{"compound": "Nb₄B₂GeSe", "space_group": "#187", "method": "optB86b-vdW", "theoretical energy band gap [eV]": 0.00}
{"compound": "Sc₂Sn", "space_group": "#129", "method": "OFR2", "theoretical energy band gap [eV]": 0.00}
{"compound": "Sr₂CaMgCl₈", "space_group": "#65", "method": "MN12-SX", "theoretical energy band gap [eV]": 5.81}
{"compound": "kyanite (Al2SiO5)", "space_group": "P-1", "system": "+3% uniaxial strain along [010], other dimensions held", "method": "evGW0@r2SCAN", "theoretical energy band gap [eV]": 8.76, "measured": "unstrained Al2SiO5 (kyanite, P-1): band gap = 9.4 eV (300 K, normal-incidence specular reflectance)"}
{"compound": "SnH₄", "space_group": "#15", "method": "evGW0@PBEsol", "theoretical energy band gap [eV]": 7.52}
{"compound": "corundum-type V₂O₃", "space_group": "#167", "method": "DFT-HSE06", "remark": "doubtful", "theoretical energy band gap [eV]": 0.71, "measured": "V2O3 (monoclinic, antiferromagnetic insulator, C2/c): band gap = 0.75 eV (single crystal, optical conductivity)"}
{"compound": "MnS", "space_group": "#119", "method": "DFT-HSE06", "theoretical energy band gap [eV]": 3.58}
{"compound": "CaCo₂Sn₂", "space_group": "#139", "method": "DFT-r2SCAN", "theoretical energy band gap [eV]": 0.00}
{"compound": "MgS", "space_group": "#186", "system": "initialized in the P63mc phase", "method": "SCAN0", "theoretical energy band gap [eV]": 5.67}
{"compound": "Ir₅CuAl₄", "space_group": "#123", "system": "-1.5% equibiaxial strain in (001)", "method": "DFT-HSE06", "theoretical energy band gap [eV]": 0.00}
{"compound": "CsRbK₂Sr₄Bi₄", "space_group": "#107", "system": "-1.6% equibiaxial strain in (001)", "method": "DFT-HSE06", "theoretical energy band gap [eV]": 1.20}
{"compound": "U₂Ir₂Ga", "space_group": "#127", "method": "DFT (LDA)", "theoretical energy band gap [eV]": 0.00}
{"compound": "SnReS₄", "space_group": "#12", "system": "pressurized to 6 GPa", "method": "DFT-HSE06", "theoretical energy band gap [eV]": 0.00}
{"compound": "La₂CoAg", "space_group": "#11", "system": "+1.5% strain applied along the [010] axis", "method": "MS-PBEl", "theoretical energy band gap [eV]": 0.00}
{"compound": "K4Pt2Te3Se", "space_group": "Cm", "method": "r2SCANh", "theoretical energy band gap [eV]": 1.61}
{"compound": "Y₅S₆", "space_group": "#12", "system": "shear strain of +3.38% between the [010] and [001] directions", "method": "AM05", "theoretical energy band gap [eV]": 0.00}
{"compound": "WRh₂Al", "space_group": "#123", "system": "+1% equibiaxial strain in (100)", "method": "mTASK", "theoretical energy band gap [eV]": 0.00}
{"compound": "AuPd₄In", "space_group": "#65", "method": "AM05", "theoretical energy band gap [eV]": 0.00}
{"compound": "GeSb₃", "space_group": "#166", "method": "DFT-HSE06", "theoretical energy band gap [eV]": 0.00}
{"compound": "Sr₂Ta₂O₇", "space_group": "#12", "method": "evGW0@r2SCAN", "theoretical energy band gap [eV]": 6.60, "measured": "Sr2Ta2O7 (Cmcm): band gap = 4.6 eV (powder)"}
{"compound": "TaMoCo₃Cu", "space_group": "#160", "method": "HSEsol", "theoretical energy band gap [eV]": 0.00}
{"compound": "Li₂WS₄", "space_group": "#121", "method": "r2SCAN-L", "theoretical energy band gap [eV]": 1.88}
{"compound": "Ga2TeS", "space_group": "P4/mmm", "system": "at 4 GPa", "method": "rSCAN", "theoretical energy band gap [eV]": 0.00}
{"compound": "ZnIn₄P₄Se", "space_group": "#160", "system": "at the lattice parameters of ZnIn₄P₄S", "method": "DFT-HSE06", "theoretical energy band gap [eV]": 1.49}
{"compound": "Nb₉AsO₂₅", "space_group": "#85", "system": "+3% strain applied along the [110] axis", "method": "DFT-PBEsol", "theoretical energy band gap [eV]": 2.17}
{"compound": "InAl5As4P2", "space_group": "P3m1", "method": "DFT-HSE06", "theoretical energy band gap [eV]": 2.27}
{"compound": "NbSn₂S₆", "space_group": "#12", "system": "-3% strain applied along the [001] axis", "method": "HSE06+D3(BJ)", "theoretical energy band gap [eV]": 0.00}
{"compound": "ZnSiP2", "space_group": "Aem2", "system": "on the lattice of ZnGeP2", "method": "LMBJ", "theoretical energy band gap [eV]": 0.79, "measured": "unstrained ZnSiP2 (chalcopyrite, I-42d): band gap = 2.05 eV (single crystal, 298 K, approximate value)"}
{"compound": "ScP", "space_group": "#187", "system": "-3% strain applied along the [11-20] axis", "method": "DFT-HSE06", "theoretical energy band gap [eV]": 0.00, "measured": "unstrained ScP (Fm-3m): band gap = 1.1 eV"}
{"compound": "RuAlO₃", "space_group": "#148", "method": "DFT-PBEsol", "theoretical energy band gap [eV]": 0.00}
{"compound": "CaV₂O₆", "space_group": "#162", "method": "r2SCAN0", "theoretical energy band gap [eV]": 4.06}
{"compound": "CoRu₂", "space_group": "#63", "method": "PBEsol+DMFT", "theoretical energy band gap [eV]": 0.00}